r²SCAN+D3(BJ)-ATM predicts that In3AsSb2 [Imm2] ((001) plane strained biaxially by +2.25%) has a ΔE vs. the undeformed cell of 6.343 meV atom⁻¹ and a direction-averaged in-plane stress σip (positive for tension) of 1.369 GPa.
EAM (force field) predicts that L10 TiAl (remark: without LO-TO splitting) has a highest optical phonon frequency at Γ of 288 cm-1.
MACE-MPA-0 (machine-learned potential) gives MnB2 [P6/mmm] (remark: not the ground state) a softest optical mode frequency at q = 0 (negative if unstable) of 384.0 cm-1.
DFT-PBE gives a free-standing 2D crystal of BAs (remark: without LO-TO splitting) a highest optical phonon frequency at Γ of 815 cm-1.
DFT (LDA) gives ZrSnSe4 [P2/m] (+3% biaxial strain in the (100) plane, other dimensions held) (remark: doubtful: the k-mesh, or the interpolation on it, may be too coarse) an average DOS within approximately ±0.2 eV of the Fermi level of 0.267 states/eV per atom.
DFT-PBE gives antifluorite Mg2Sn a cell volume per atom of 26 A^3/atom. Experiment gives it a volume of 25.73 Å³/atom (diffraction).
DFT-PBE predicts that In7P5As2 [Imm2] (Imm2 ordered phase, 43% dissimilar pairs) (remark: doubtful: it includes the strain energy of another functional's geometry) has an energy relative to the Imm2 ordering with 29% unlike pairs of 0.219 meV atom⁻¹.
PET-OMat-S (machine-learned potential) gives Sr3MgPtO6 [R-3c] (uniaxially strained by -0.8% along [1-100]) a cell volume per atom of 14 A^3/atom. In experiments on unstrained Sr3MgPtO6 (R-3c), the volume is 13.56 Å³/atom (293 K, diffraction).
DFT-r2SCAN gives CsBi [P21/c] (shear strain of +4.5% between the [001] and [010] directions) (remark: doubtful: the cell may not be fully relaxed) an effective mass of electrons of 0.55 m0.
SevenNet-0 (machine-learned potential) predicts that Si3C [P-4m2] ((001) plane strained biaxially by +1.2%) (remark: doubtful: it relaxed to a cell whose proportions differ from the given one's by over 8%) has a softest optical mode frequency at q = 0 (negative if unstable) of 223.5 cm-1.
DFT-PBE gives ScPb2TaO6 [Amm2] ((001) plane strained biaxially by +1%) a cell parameter a of 8.252 angstrom, a b-axis length of 5.906 angstrom, a c of 5.908 angstrom, a ρ_calc of 8.493 g/cm^3, an average nearest-neighbour interatomic distance of 2.055 angstrom and a min. Pb–1NN distance of 2.407 angstrom.
PBE+U predicts that NaAgCrO3 [Fddd] has a ΔEf of -1.5 eV per atom.